| crystal | symmetry | case | method | theoretical lowest direct bandgap [eV] | measured |
|---|---|---|---|---|---|
| S4 Se2 Sn3 | - | sheet, +1.5% uniaxial strain in its plane, at right angles to a shortest lattice vector, other dimensions held | PBE+D3 | 1.101 | - |
| BaPb2Sn3O9 | P4/mmm | +1.5% uniaxial strain along [110] | PBE | 1.291 | - |
| Ge2CO2 | I-4m2 | -2% biaxial strain in the (001) plane | LDA | 1.839 | - |
| H1 Li1 Nb1 O6 Ta1 | R3 | - | PW91 | 3.223 | - |
| zincblende cadmium sulfide | F-43m | - | HSE06@PBE | 1.896 | band gap = 2.4 eV (zincblende, 300 K, direct) |
| lanthanum yttrium oxide | P3m1 | +1.2% biaxial strain in the (0001) plane | HSE06@PBE | 6.160 | - |
| NaBiS2 | R-3m | at 4.5 GPa | PW91 | 1.534 | NaBiS2 (alloy, Fm-3m): band gap = 1.4 eV (nanostructure, optical absorption) |
| I1 Li1 O6 Pb2 | Fm-3m | - | optB88-vdW | 2.034 | - |
| tetragonal zirconium oxysulfide | - | +1.5% biaxial strain in the (001) plane | r2SCAN | 1.314 | - |
| Mo1 O6 W1 | P4mm | -1.5% biaxial strain in the (001) plane | HSE06@PBE | 1.768 | - |
| Na2KSe3 | Amm2 | - | LDA | 0.855 | - |
| Ga1 Sb2 Y1 | P3m1 | - | PBE0 | 1.306 | - |
| MgTiO3 | Cm | - | LDA | 2.633 | MgTiO3 (R-3): band gap = 3.7 eV (298 K) |
| cubic perovskite ScLaO3 | Pm-3m | on the lattice of ScInO3 | r2SCAN | 3.279 | unstrained ScLaO3 (Pnma): band gap = 6.0 eV (onset of optical conductivity) |
| Na3 Nb2 O9 Ta1 | P-3m1 | +2% biaxial strain in the (0001) plane | HSE06@PBE | 3.753 | - |
| hexagonal diamond silicon | - | +2.4% uniaxial strain along [1-100] | HSE06@PBE | 1.327 | unstrained Si (Fd-3m): smallest direct gap = 3.48 eV |
| Al1 N2 Sc1 | P4/mmm | +0.8% biaxial strain in the (110) plane | GW (G₀W₀@PBEsol) | 1.849 | - |
| CuPt-ordered GaAlAs2 | - | -1.5% uniaxial strain along [0001] | HSE06@PBE | 1.436 | - |
| lithium bismuthate | R-3c | at 7.5 GPa | PBE0@PBE | 2.859 | LiBiO3 (Pccn) at ambient pressure: optical gap = 1.7 eV (diffuse reflectance) |
| As2 Ga5 In1 P4 | Cm | - | PBE | 0.880 | - |
| cubic barium zirconate | - | +0.8% biaxial strain in the (110) plane | HSE06@PBE | 5.133 | unstrained BaZrO3 (cubic perovskite, Pm-3m): smallest direct gap = 5.3 eV (Gamma-Gamma) |
| Cd1 O3 Zn2 | Cmc2_1 | +3% biaxial strain in the (001) plane, other dimensions held | HSE06@PBE | 1.754 | - |
| As1 In6 P5 | C222 | -1.2% biaxial strain in the (001) plane | HSE06@PBE | 1.067 | - |
| Hf1 S4 Sn1 | P3m1 | +1.5% shear strain between [1-100] and [11-20] | HSE06@PBE | 2.663 | - |